delafossite LaCuO2 in R-3m
functional: r²SCAN
hole self-trapping energy: 0.43 eV
depth of the self-trapped hole's level: 1.02 eV

UMoO6 (uranyl molybdate) in #146
functional: r²SCAN
energy of formation: -2.6 eV/atom
experiment: UMoO6 (P21/c): formation enthalpy = -1972 kJ/mol (give or take 0.017, at 298 K, by scanning calorimetry of its decomposition)

trigonal PbO$_2$ in #164
functional: optB86b-vdW
net moment: 0.0 μB/atom

wurtzite Ge$_{0.5}$Si$_{0.5}$
functional: HSE
theoretical least direct gap: 1.10 eV

tetragonal ZrP$_2$S$_6$ in #84
functional: vdW-DF3-opt2
volume: 23 Å³/atom

intermetallic ThCuAu2 in Pmmn
functional: r²SCAN
net moment: 0.0 μB/atom

strained Si(111) (+0.7%) functionalized with ⅔ monolayer of H and ⅓ monolayer of Br
functional: GGA-PBEsol
grafting energy: -0.254 eV per site

orthorhombic TlPb$_2$O$_2$Br in #63
functional: HSE06+D3
theoretical least direct gap: 2.89 eV
density: 7.47 g/cm³
energy above competing phases: 78 meV/atom

Cu2SiSe3 in Cc
functional: r²SCAN
theoretical band gap: 0.7 eV

Rh3CdB in Pm-3m
functional: GGA-PBE
energy of formation: -0.2 eV/atom

tetragonal Eu$_2$SeF$_2$ in #139
functional: r²SCAN
volume: 20 Å³/atom

Si-terminated 3C-SiC(111) surface fully covered with H, I and OLi in a 1:1:1 ratio (ε = −0.5%)
functional: GGA-PBEsol
remark: counted from the hydrogen-terminated face
added surface stress: -1.20 N/m

Cu2Sb in P4/nmm
functional: DFT-LDA
density: 9.02 g/cm³
states at Fermi level: 0.27 per eV per atom
experiment: density = 8.339 g/cm³

cubic Rb$_2$NiF$_6$ in #225
functional: PET-MAD corrected by r2SCAN+U, by classical dynamics
remark: an upper limit
log10 of F's tracer diffusion coefficient (or its upper limit) at 800 K in the perfect crystal, in dynamics under a potential corrected by DFT: -8.50 cm²/s
log ionic conductivity of F (or its upper limit) at 800 K in the perfect crystal: -3.59 log₁₀ of S/cm

KAs4O6Cl in P6/mmm
functional: HSE06+D3
energy of formation: -1.4 eV/atom

Nb2O4BrCl in Pmn21
functional: r2SCAN+rVV10
net moment: 0.0 μB/atom